Computed values

[r2SCAN] Ti6Ru5Ir in Immm, scandium replacing titanium (ScTi) (next to 2 Ir and 6 Ru), 1 of 12 replaced: unit cell dimension a = 4.355 angstrom, lattice parameter b = 6.160 angstrom, cell length c = 13.06 angstrom, mean dopant–neighbour distance over the 8 closest atoms = 2.704 angstrom, lattice volume change on a per-atom basis = 1.045 %
[r2SCAN] NbW2MoB4 in Amm2: unit cell dimension a = 6.204 angstrom, lattice parameter b = 3.191 angstrom, cell length c = 8.555 angstrom
[r2SCAN] rhodium diantimonide (RhSb2) in P21/c: unit cell dimension a = 6.657 angstrom, lattice parameter b = 6.605 angstrom, cell length c = 6.735 angstrom, volumetric mass density = 8.659 g/cm³, average nearest-neighbour interatomic distance = 2.627 angstrom, β (conventional cell) = 116.2 ° [expt.: a = 6.616, b = 6.56, c = 6.686 Å (powder, on the paper's own axes), density = 8.89 g/cm³ (X-ray)]
[r2SCAN] cubic magnesium dioxide, indium replacing magnesium (InMg), with 12.5% indium: unit cell dimension a = 4.903 angstrom, mean dopant–neighbour distance over the 6 closest atoms = 2.173 angstrom, lattice volume change on a per-atom basis = 4.352 %
[HSE06] Ba2CuAsO in P21/m: unit cell dimension a = 6.990 angstrom, lattice parameter b = 4.218 angstrom, cell length c = 8.799 angstrom, volumetric mass density = 5.777 g/cm³, average nearest-neighbour interatomic distance = 2.384 angstrom, β (conventional cell) = 108.0 °
[r2SCAN] Au2Cu3InSn6 in R-3: unit cell dimension a = 7.519 angstrom, cell length c = 15.87 angstrom, volumetric mass density = 9.050 g/cm³, average nearest-neighbour interatomic distance = 2.666 angstrom, minimum interatomic distance = 2.608 angstrom
[r2SCAN] beta-plumbic oxide: unit cell dimension a = 4.993 angstrom, cell length c = 3.414 angstrom, volumetric mass density = 9.335 g/cm³, average nearest-neighbour interatomic distance = 2.169 angstrom, minimum interatomic distance = 2.169 angstrom [expt.: a = 4.94, c = 3.36 Å (rutile type), density = 9.643 g/cm³ (plattnerite (tetragonal, C4))]
[PBEsol] Ag4InSnSb2 in Pmm2: unit cell dimension a = 4.154 angstrom, lattice parameter b = 4.160 angstrom, cell length c = 10.08 angstrom, volumetric mass density = 8.660 g/cm³, average nearest-neighbour interatomic distance = 2.944 angstrom, In–neighbour distance averaged over the 12 closest atoms = 3.391 angstrom